Within r²SCAN+D3(BJ)-ATM, NbWHf2O8 (Cm) is found to have a calculated band gap of 0.0 eV.

Within PBEsol, NiIrSi (F4̄3m) is found to have a volume of 14 Å³/atom.

AlInO₃ (P6₃/mmc) was studied in r2SCAN, where its mean electron mass equals 0.29 m_e.

Within PET-OMAD-S (machine-learned potential), rock-salt ZrN is found to have a shear modulus (Hill average) of 134.4 GPa, a Young's modulus (Hill average) of 339.7 GPa, an elastic constant C11 of 529.5 GPa, an elastic constant C12 of 94.55 GPa, an elastic constant C44 of 96.40 GPa and a Poisson's ratio (Hill average) of 0.264. Experiment gives it a shear modulus of 159 GPa (NaCl type), a Young's modulus of 510 GPa (fcc), a C11 of 471 GPa (295 K, neutron scattering), a C12 of 88 GPa (295 K, neutron scattering), a C44 of 138 GPa (295 K, neutron scattering) and a Poisson's ratio of 0.25.

InScYN₃ (P3m1) was studied in r2SCAN, where its elastic constant C33 equals 357.7 GPa, its elastic constant C44 equals 93.35 GPa, its Poisson's ratio (Hill average) equals 0.254, its longitudinal speed of sound in a polycrystal equals 7.308 km/s, its transverse speed of sound in a polycrystal equals 4.198 km/s and its elastic Debye temperature equals 591.7 K.

Within PBE, AuLi₂P (P6₃/mmc) (biaxially strained by -1.2% in the (0001) plane) is found to have a density of states within about 0.2 eV of the Fermi level of 0.081 states/eV per atom.

Ca2Mg2OF6 (Pmmn) (+2% biaxial strain in the (001) plane, other dimensions held) was studied in PBEsol, where its mean distance to the nearest neighbour equals 2.100 Å, its shortest distance from O to its first shell of neighbours equals 2.020 Å and its longest distance from O to its first shell of neighbours equals 2.275 Å.

Within PBE0@PBE, AlGaLu₂O₆ (Cm) is found to have a calculated smallest direct gap of 6.306 eV.

Within PBEsol, SnCuNi₂ (R3m) (biaxially strained by +1% in the (0001) plane) is found to have a lattice constant a of 4.203 Å, a lattice constant c of 20.43 Å, a density of 9.555 g/cm³, a mean distance to the nearest neighbour of 2.544 Å, a shortest distance from Ni to its first shell of neighbours of 2.528 Å and a longest distance from Ni to its first shell of neighbours of 2.954 Å.

Within PBEsol, Ru₃NbAl₂ (P4/mmm) is found to have a resistivity times mean free path, ρλ (along c) of 11.88 10⁻¹⁶ Ω m².

AlBO₃ (R3̄c) (at the lattice parameters of GaBO₃) was studied in TPSS, where its calculated band gap equals 5.6 eV.

Nb₅HfN₆ (P6̄m2) was studied in PBEsol, where its lattice constant a equals 2.979 Å, its lattice constant c equals 16.49 Å, its density equals 9.524 g/cm³, its mean distance to the nearest neighbour equals 2.194 Å, its shortest distance from Nb to its first shell of neighbours equals 2.176 Å and its longest distance from Nb to its first shell of neighbours equals 2.205 Å.